DFT results

We ran GGA-PBEsol on Cu substituting for Pt in fluorite-type PtSn2 (Fm-3m) (12.5% Cu) and found that its near-Fermi-level density of states (DOS, window half-width ≈ 0.4 eV) is 0.370 states/eV per atom. When a neutral germanium vacancy (site 2 of 5) in Ge5Si7 (Pm) (supercell size: 24 atoms) is calculated with HSE, the computed electronic gap between occupied and empty levels is 0.000 eV. We ran DFT-LDA on S substituting for Cl (site 3 of 3) in a sheet of VNICl3 (8.33% S) (remark: doubtful) and found that its computed largest energy gap near the Fermi level is 0.702 eV. When the (110) TaNbVW surface (F-43m) (4.5 Å slab) is calculated with HSE (remark: doubtful: it includes the strain energy of another functional's geometry), the surface energy γ is 2.85 J m-2. We ran GGA-PBEsol on MgCd2Zn2S5 (Imm2) and found that its frequency of the lowest Γ-point optical mode (negative values denote imaginary frequencies) is 42.98 cm^-1. When a neutral platinum vacancy (site 1 of 5) in Pt5Se8Te2 (P3m1) (45-site supercell, all Δμ = 0 relative to the elemental phases) is calculated with PET-MAD-S 1.6 (machine-learned potential) (remark: doubtful: it includes the strain energy of another functional's geometry), the formation energy E_f is 3.44 eV. We ran HSE on a neutral titanium vacancy (5-fold site) in Ti10Ge3Si3 (P-62m) (supercell size: 32 atoms) and found that its near-Fermi-level density of states (DOS, window half-width ≈ 0.4 eV) is 0.444 states/eV per atom. We ran HSE on a sheet of ScGeSe3 (Cmc21) (2 layers) and found that its near-Fermi-level density of states (DOS, window half-width ≈ 0.2 eV) is 0.175 states/eV per atom. We ran SevenNet-l3i5 (machine-learned potential) on Ca4La3YIr4Zn4 (C2) and found that its atomic volume is 24.6 Å³/atom. We ran r²SCAN on lithium replacing silicon in B2 RuSi (sublattice concentration 1/16) and found that its near-Fermi-level density of states (DOS, window half-width ≈ 0.4 eV) is 0.187 states/eV per atom. We ran GGA-PBEsol on Nb2W2CN3 (P3m1) and found that its formation energy is -0.79 eV atom⁻¹. When the (11-20) surface of Ge2Si7C (R3m) (5.6 Å film) is calculated with r²SCAN, the near-Fermi-level density of states (DOS, window half-width ≈ 0.2 eV) is 0.311 states/eV per atom. We ran rVV10 on a sheet of Ag2RuBr6 (R-3) (2 layers) and found that its energy of cleavage is 0.36 J m-2. We ran vdW-DF3-opt1 on the (010) surface of BeZn3SeTe3 (Cm) (4.1 Å film) and found that its CBM depth below vacuum is 3.10 eV. When zirconium replacing hafnium in HfAg3S4 (P-43m) (sublattice concentration 1/4) is calculated with HISS, the near-Fermi-level density of states (DOS, window half-width ≈ 0.4 eV) is 0.592 states/eV per atom. When the (11-20) Be2Hf surface (P6/mmm) (5.6 Å slab) is calculated with GGA-PBEsol, the computed band gap is 0.00 eV. In the lab, Cu2SO5 (C2/m) shows a volume of 11.94 Å³/atom (diffraction). When dolerophanite (Cu2SO5) is calculated with PET-OMat-S (machine-learned potential), the atomic volume is 12.5 Å³/atom. Measurements on undoped SrSnO3 (perovskite, Pnma) find an optical gap of 4.06 eV. We ran HSE on chromium replacing tin in orthorhombic SrSnO3 (Pnma) (sublattice concentration 1/8) (remark: doubtful) and found that its computed largest energy gap near the Fermi level is 2.696 eV. When selenium replacing tantalum in B-Ta2O5 (sublattice concentration 1/12) is calculated with r²SCAN, the substitution energy is 10.14 eV. When In7P4As2Sb (Imm2) is calculated with DFT-LDA, the computed electronic gap between occupied and empty levels is 0.000 eV. We ran HSE on the (100) LaCoBN surface (P4/nmm) (16.6 Å slab) (remark: doubtful: it includes the strain energy of another functional's geometry) and found that its surface energy γ is 1.91 J m-2. We ran PET-OMat-S (machine-learned potential) on gallium replacing tin in Nb6IrSn (Pm-3) (sublattice concentration 1/4) and found that its substitution energy is -0.34 eV. When the (100) AlB2PAs2 surface (Imm2) (8.8 Å slab) is calculated with HSE, the valence band maximum below the vacuum level is 5.85 eV. We ran HSE on the (100) LaTiO3 surface (C2/m) (13.1 Å slab) (remark: doubtful) and found that its CBM depth below vacuum is 1.36 eV. We ran DFT-LDA on the (100) La3SnSb2 surface (Immm) (9.0 Å slab) and found that its near-Fermi-level density of states (DOS, window half-width ≈ 0.2 eV) is 0.527 states/eV per atom. We ran PET-OMat-S (machine-learned potential) on Li substituting for Sc in Sc2C (P-3m1) (1 in 18) and found that its substitution energy is 1.41 eV. We ran GGA-PBEsol on LaTeO4F (C2/m) and found that its average electron effective mass is 0.92 m₀. We ran AK13 on germanium replacing lead in PbTi3O7 (P21/m) (sublattice concentration 1/4) and found that its computed largest energy gap near the Fermi level is 1.907 eV and its computed electronic gap between occupied and empty levels is 1.907 eV. When tellurium replacing nickel in Ni2SiO4 (Fd-3m) (sublattice concentration 1/8) is calculated with SCAN+rVV10, the cell spin magnetic moment is 14 μB and the maximum site-projected spin moment is 1.678 μB. We ran SOGGA on a neutral Ba vacancy in Ba2MgGa4Al3 (P-4m2) (30-atom cell) and found that its near-Fermi-level density of states (DOS, window half-width ≈ 0.4 eV) is 0.369 states/eV per atom. We ran r²SCAN on TiTaAl (P63/mmc) and found that its formation energy is -0.35 eV atom⁻¹. As measured, MoTe2 (P63/mmc) has an optical gap of 1.1 eV (monolayer, direct). We ran HISS on a two-dimensional (2D) nanosheet of MoTe2 (P-6m2) (layer number N = 1) and found that its computed band gap is 1.51 eV.